TiVGe2Si2 (C2) by PET-MAD-S 1.6 (machine-learned potential) -> volume 14.1 Å³ per atom
Cd₅SSe₇Zn₃ (#160) by DFT (PBEsol) -> volume 25.6 Å³ per atom
Cd₈S₃Se₅ (#160) by r2SCAN meta-GGA -> volume 27.6 Å³ per atom
orthorhombic platinum silicide (#62) by r2SCAN meta-GGA -> volume 15.1 Å³ per atom [experiment: volume = 14.79 Å³/atom (diffraction)]